| Formula | Space group | System | experiment | Theory | Remark | Result |
|---|---|---|---|---|---|---|
| WMo2 | Fmmm | +4.5% uniaxial strain along [001], other dimensions held | - | DFT-PBEsol | doubtful | strain-induced change in total energy 39.25 meV/atom |
| LiAgCuTe2 | C2/m | - | - | DFT-PBE | - | mean density of states in a window of roughly ±0.2 eV centred on E_F 0.374 states/eV per atom |
| CoSb (cobalt monoantimonide) | P6_3/mmc | lattice parameters set to CoAs values | - | AM05 | - | theoretical bandgap energy 0.00 eV |
| IrPt3Si4 | Pm | - | - | DFT (LDA) | doubtful: it includes the strain energy of another functional's geometry | formation energy -0.76 eV atom⁻¹ |
| orthorhombic zinc germanium nitride | Pna2_1 | - | volume = 11.40 Å³/atom (diffraction) | PET-OMAD-S (machine-learned potential) | - | V/N 11.3 Å³ per atom |
| MnFePBr | - | ultrathin sheet | - | DFT (LDA) | doubtful | workfunction 5.36 eV |
| ordered W0.25Mo0.75Te2 | Imm2 | - | - | rev-vdW-DF2 | doubtful | directionally averaged hole effective mass (harmonic mean) 1.506 m₀ |
| ordered InAs0.5P0.5 | P-4m2 | - | - | DFT-PBE | - | softest optical mode frequency at q = 0 (negative if unstable) 57.60 cm-1 |